Calculated properties

In the lab, unstrained Na (Im-3m) shows a plasma energy of 5.7 eV (Drude fit to optical data). DFT-PBEsol predicts that bcc elemental sodium (-1% biaxial strain parallel to (110)) has a density of states within about 0.2 eV of the Fermi level of 0.456 states/eV per atom, a mean Fermi velocity of 10.72 10⁵ m/s, a Drude plasma energy (mean over directions) of 6.046 eV, a resistivity times mean free path, ρλ (mean over directions) of 13.92 10⁻¹⁶ Ω m², an energy relative to the unstrained cell of 0.133 meV/atom and a mean in-plane stress, positive in tension of -0.112 GPa.
Experimentally, ReO3 (Pm-3m) at ambient pressure has a volume of 13.02 Å³/atom (diffraction). rev-vdW-DF2 predicts that cubic rhenium(VI) oxide (Pm-3m) (external pressure of 20 GPa) has a volume of 12.6 Å³/atom.
DFT-PBE gives ScInN2 (R-3m) (+1.8% shear strain between [0001] and [1-100]) an electron effective mass of 0.70 m_e.
PW91 predicts that orthorhombic MgSSeZn (Pmm2) (+2.4% biaxial strain parallel to (010)) has a volume of 24.6 Å³/atom.
DFT-PBEsol predicts that Ba3PbSe4 (Pm-3m) has a bulk modulus of 42 GPa.
Measurements on CaS (Fm-3m) find a density of 2.58 g/cm³ (oldhamite, cubic) and a = 5.69 Å (cubic). DFT-PBEsol predicts that oldhamite (calcium monosulfide) has a density of 2.668 g/cm³, a mean distance to the nearest neighbour of 2.821 Å, a lattice constant a of 5.642 Å and a mean distance from the Ca site to its 6 nearest neighbours of 2.821 Å.
When KI (Fm-3m) is measured, the highest zone-centre phonon is 101 cm⁻¹ (film, far-infrared transmission). DFT-PBEsol gives B1 potassium iodide (remark: without LO-TO splitting) a highest zone-center phonon of 102 cm-1.
When unstrained CdSe (zincblende, F-43m) is measured, the band gap is 1.7 eV (300 K). HSE06@PBE predicts that zinc-blende cadmium(II) selenide (+2.4% biaxial strain parallel to (001)) has a calculated band gap of 1.22 eV.
Experiment gives BN (hexagonal (layered), P63/mmc) a smallest direct gap of 6.42 eV (film, 300 K, photocurrent excitation spectroscopy). GW (G₀W₀@PBE) predicts that BN (P-6m2) (-4.5% biaxial strain in the (0001) plane, other dimensions held) has a calculated smallest direct gap of 6.625 eV.
mBJ predicts that trigonal CdMgSe2 (P3m1) has a hole mass (harmonic mean over directions) of 0.557 m_e.
As measured, unstrained SiC (3C (zinc blende), F-43m) has a highest zone-centre phonon of 797.5 cm⁻¹ (292 K, FTIR reflectance). DFT-PBEsol predicts that moissanite-6H (carborundum) (under uniaxial strain of +0.8% in the [0001] direction) (remark: without LO-TO splitting) has a highest zone-center phonon of 919 cm-1.
GW (G₀W₀@PBE) predicts that 2H-copper indium oxide has a calculated band gap of 1.51 eV.
MACE-MPA-0 (machine-learned potential) predicts that AlB2N2P (P3m1) has a lowest optical phonon at the zone centre (negative if imaginary) of 161.4 cm⁻¹.
In experiments on Na2S (Fm-3m), the volume is 23.39 Å³/atom (diffraction). vdW-DF predicts that antifluorite sodium monosulfide has a volume of 24.4 Å³/atom.
DFT-r2SCAN gives TiMoSi (P3m1) a volume of 15.9 Å³/atom.
DFT (LDA) gives rhombohedral AlInN2 (R-3m) (sheared by +2.25% between the [1-100] and [0001] axes) (remark: doubtful) a hole mass (harmonic mean over directions) of 0.661 m_e.
In the lab, Ru (P63/mmc) shows a volume of 13.57 Å³/atom (diffraction). DFT-PBEsol gives fcc elemental ruthenium a volume of 13.4 Å³/atom.
DFT-PBE predicts that LaGa6 (Pm-3m) has a formation energy of 0.25 eV/atom.
DFT-r2SCAN gives tetragonal AsMoSi (P4/nmm) a volume of 15.4 Å³/atom.
rev-vdW-DF2 predicts that TiZn3 (Fm-3m) has a formation energy of -0.10 eV/atom.
Measurements on Li (Fm-3m) find a volume of 21.35 Å³/atom (diffraction). WC gives fcc elemental lithium a volume of 20.2 Å³/atom.
In experiments on TiH2 (I4/mmm) at ambient pressure, the volume is 7.25 Å³/atom (diffraction). DFT-PBEsol gives ε-TiH2 (I4/mmm) (at 5 GPa) a volume of 6.7 Å³/atom.
DFT (LDA) predicts that SrCa3O4 (Pm-3m) has a volume of 14.0 Å³/atom.
As measured, Sr2TiO4 (I4/mmm) has a band gap of 3.5 eV (powder, UV-Vis against BaSO4). GW (G₀W₀@PBEsol) predicts that Ruddlesden-Popper distrontium titanate (I4/mmm) has a calculated band gap of 3.92 eV.